FeNiPBr [P3m1] by LDA (remark: doubtful: it includes the strain energy of another functional's geometry) -> energy of formation -0.32 eV/atom
Si-II by GFN1-xTB (tight binding) -> volume 16.8 Å³/atom; vs experimental value: Si (Fd-3m): volume = 20.02 Å³/atom (diffraction)